Computed values

HSE06 run on Sn5SiN8 (space group R-3m), on the lattice of Sn5GeN8 finished: calculated band gap = 1.4 eV
PET-OMAD-S (machine-learned potential) run on Sn4K2SeS7 (space group P1), under biaxial strain of +2% in the (010) plane finished: ΔE vs. the undeformed cell = 2.897 meV per atom, mean in-plane stress (negative in compression) = 0.723 GPa
r2SCAN run on La4SeS3O4 (space group Cm) finished: V/N = 20 Å³ per atom
MACE-MPA-0 (machine-learned potential) run on Mo2PbAg2O8 (space group R-3m) finished: V/N = 16 Å³ per atom
MACE-MPA-0 (machine-learned potential) run on Fe17Lu2 (space group R-3m) (remark: without LO-TO splitting) finished: ω_max(Γ) = 256 1/cm
MACE-MPA-0 (machine-learned potential) run on Cr5VTa4 (space group P4/mmm) finished: elastic tensor component C44 = 57.61 GPa, Voigt-Reuss-Hill Poisson ratio ν_VRH = 0.339, aggregate compressional wave velocity V_P = 5.473 km/s, transverse sound velocity v_t of the polycrystalline aggregate = 2.701 km/s, Debye characteristic temperature from elastic data = 369.5 K
r2SCAN run on Al5Cu (space group P-3m1) finished: ρ = 3.648 g/cm³, mean nearest-neighbor separation = 2.693 Å, lattice parameter along the a axis = 2.806 Å, unit-cell parameter c = 13.25 Å, average distance from the Cu site to its 6 nearest neighbors = 2.580 Å
SevenNet-l3i5 (machine-learned potential) run on VSi2C3 (space group Cm) finished: bulk modulus = 211 GPa
PET-MAD-S 1.6 (machine-learned potential) run on MoSrS3 (space group Pm-3m) finished: lowest Γ-point phonon frequency excluding acoustic modes (imaginary reported as negative) = -27.95 1/cm
DD-r²SCANH run on Al4PAsSb2 (space group I-42m) finished: calculated band gap = 1.7 eV
PBEsol run on Fe2P2O7 (ferrous pyrophosphate) (space group P2_1/c) finished: V/N = 11 Å³ per atom [experiment: volume 11.11 Å³/atom (298 K, diffraction)]
HSE06 run on K4HClBr2 (space group P2/m) finished: calculated min. direct gap = 5.151 eV